Simulation summary

AgCuFe2Te4 (I-4) by hybrid DFT (HSE06) => calculated VBM–CBM gap 0.92 eV
MnAlF7 (P21/c) by r2SCAN+U => calculated VBM–CBM gap 2.02 eV
wurtzite InP (P63mc) by hybrid DFT (HSE06) => calculated VBM–CBM gap 1.48 eV; vs experimental value: InP (P63mc): band gap = 1.42 eV (nanostructure, 300 K, photoluminescence)
Cs2Ba2OTe2 (I4/mmm) by hybrid DFT (HSE06) => calculated VBM–CBM gap 3.37 eV